Computed values

| Crystal | Space group | Theory | Average volume per atom [Å3/atom] | experimental value |
|---|---|---|---|---|
| Be6C2O3 | R-3c | r2SCAN | 13.8 | - |
| Li$_2$Ba$_4$TiTcO$_6$F$_6$ | I4/mmm, no. 139 | r²SCAN+rVV10 | 12.9 | - |
| Bi2GeSe4 | R-3m | r²SCAN+D4 | 27.4 | - |
| Mn$_2$GaSi | C2/m, no. 12 | r2SCAN | 14.5 | - |
| SrBiCoSbO$_6$ | Pc, no. 7 | r²SCAN+U | 12.9 | - |
| WO$_2$ | C2/c, no. 15 | r²SCAN+U | 13.1 | WO2 (P21/c): volume 11.09 Å³/atom (diffraction) |
| BaZnSbTe$_4$ | P2$_1$/c, no. 14 | r2SCAN | 38.1 | - |
| ZnAlSiP$_3$ | Cm, no. 8 | LAK | 20.0 | - |
| Sc$_3$NbN$_4$ | P$\bar{3}$m1, no. 164 | r2SCAN | 11.1 | - |
| TiN2O6 | P1 | r²SCAN+U+rVV10 | 13.1 | - |
| Ti$_2$NiGe$_2$ | Pmc2$_1$, no. 26 | r2SCAN | 14.6 | - |
| ZnGaPO | P2, no. 3 | r²SCAN+rVV10 | 15.8 | - |